First-principles data

According to SOGGA11, HfTiRh2As2 (P-4m2) has an ω<sub>max</sub>(Γ) of the simulation cell of 268.3 cm^-1 and a mixing enthalpy with respect to F-43m TiRhAs and F-43m HfRhAs of 8.321 meV per atom. At the MACE-MPA-0 (machine-learned potential) level, Cd<sub>4</sub>S<sub>3</sub>SeTe<sub>2</sub>Zn<sub>2</sub> (C2) (-1.5% biaxial strain in the (001) plane) shows a lowest q = 0 optical phonon frequency ν<sub>opt</sub> (minus sign if imaginary) of 32.89 cm^-1. At the DD-RSH-CAM level, BiInS<sub>3</sub> (bismuth indium sulfide) (P2<sub>1</sub>/m) (+0.8% biaxial strain in the (010) plane) shows a calculated band gap of 2.14 eV. Experiment gives BiInS3 (Pnma) a band gap of 1.3 eV (film, 500 nm, optical absorption). At the hybrid DFT (HSE06) level, Ba<sub>2</sub>CaRuO<sub>6</sub> (barium calcium ruthenium oxide) (I4/m) (remark: not the ground state) shows a maximum spin magnetic moment on a single atom of 1.163 μB.